Within MACE-MPA-0 (machine-learned potential), beta-Lu2Si2O7 is found to have a mean atomic volume of 12.7 A^3/atom. As measured, it has a volume of 12.51 Å³/atom (293 K, diffraction).

rhombohedral Ta2CuNaO6 in No. 146 (at p = 2 GPa) was studied in PBEsol, where its mean atomic volume equals 11.2 A^3/atom.